- FeCoSi in P-3m1, no. 164: r²SCAN crystal density 7.41 g/cc, energy relative to competing phases 38 meV atom⁻¹, atomisation energy per atom 5.04 eV/atom, D(EF) 0.21 per eV per atom
- KAgBa3Te3 in P4/mmm: r2SCAN+rVV10 cell volume per atom 42.5 A^3/atom
- Zn2NBr in Pna2_1, no. 33: HSE computed minimum direct energy gap 3.30 eV, crystal density 5.08 g/cc, energy relative to competing phases -61 meV atom⁻¹ [experiment: band gap 3.28 eV]
- SnReF8 in P4/mmm, no. 123: HSE computed minimum direct energy gap 2.81 eV, crystal density 5.64 g/cc
- α-SnSe: r2SCAN+rVV10 cell volume per atom 26.9 A^3/atom [experiment: SnSe (Fm-3m): volume 27.27 Å³/atom (diffraction)]
- CsAuTe in Pmma, no. 51: GGA-PBE magnetic moment per atom 0.00 μB per atom
- Na4HgAs2 in P6_3/mmc, no. 194: r2SCAN+rVV10 computed energy gap 0.92 eV
- KInO2 in R-3m, no. 166: r²SCAN cell volume per atom 14.5 A^3/atom
- Ga3O3(BO3) in P63/m: r²SCAN cell volume per atom 10.1 A^3/atom
- CsAg2As in P4/nmm, no. 129: r2SCAN+rVV10 cell volume per atom 30.6 A^3/atom
- LiNiO2 in C2: r²SCAN (remark: the magnetic order is undecided) maximum local magnetic moment 1.43 Bohr magnetons, saturation magnetization 0.00 T, lowest energy among non-FM spin configurations, referenced to FM -74 meV per magnetic atom
- Sr2CoReO6 in P21/c: r²SCAN magnetic moment per atom 0.00 μB per atom